First-principles data

crystal, symmetry, system, functional, remark, result, experiment
AgLi7O4, R-3m, -, PBEsol, -, electron band mass 0.86 m₀, -
ZnMn2O4, Imma, -, PET-OMat-S (machine-learned potential), -, volume 11.3 Å^3/atom, ZnMn2O4 (I41/amd): volume = 10.80 Å³/atom (diffraction)
In2O3, Pnma, -, LDA, -, formation enthalpy -1.75 eV per atom, "In2O3 (Ia-3): formation enthalpy = -925.8 kJ/mol (298 K, Kubaschewski thermochemical tables)"
HfTiSO, P3m1, using the HfZrSO cell parameters, SCAN, -, theoretical energy band gap 0.00 eV, -
GaBAs2, R3m, -, PBEsol, without LO-TO splitting, highest-frequency Γ mode without LO–TO splitting 638 cm-1, -
CuIn2, P-3m1, -, PBE, -, density of states within about 0.2 eV of the Fermi energy 0.352 states/eV per atom; Fermi velocity averaged over the Fermi surface 10.76 10⁵ m/s, -
PtTe, R-3m, -2.4% (10-10) biaxial strain, r2SCAN+D3(BJ), -, cell length c 19.68 angstrom; mass density 12.07 g/cm^3; ⟨d_NN⟩ 2.591 angstrom; minimum first-shell distance around Pt 2.591 angstrom; distance from Pt to its farthest first-shell neighbor 2.728 angstrom; strain perpendicular to the (10-10) plane 2.223 %, "unstrained PtTe (R-3m): a = 3.958, c = 19.819 Å (295 K, powder X-ray diffraction)"
Li2HOCl, Pnma, +2.4% (001) biaxial strain, HSE06@PBE, -, theoretical minimum direct band gap 6.888 eV, -
LiInTe2, R3m, +2% (0001) biaxial strain, PBE, doubtful: it includes the strain energy of another functional's geometry, elastic strain energy -2.473 meV atom⁻¹, -
WO3, P4/nmm, +3% shear strain between [001] and [110], WC, -, theoretical energy band gap 0.52 eV, "unstrained WO3 (phase not stated): band gap = 2.7 eV (indirect, approximate)"
Sc3InN4, Pm-3m, "biaxially strained by -2.4% in the (001) plane, cell otherwise fixed", mBJ, doubtful: the result may have an error that comes from the set-up or the analysis, electron band mass 0.43 m₀, -
In2GaAl3N6, P3m1, -, PET-OMat-S (machine-learned potential), -, "single-crystal elastic constant C44 74.61 GPa; Poisson's ratio ν_H in the Hill approximation 0.266; theoretical Vickers hardness (H_v, empirical model) 13.16 GPa; speed of sound (longitudinal, polycrystalline) 7.302 km/s; shear sound speed (polycrystalline) 4.125 km/s; Debye temperature from elastic constants 587.9 K", -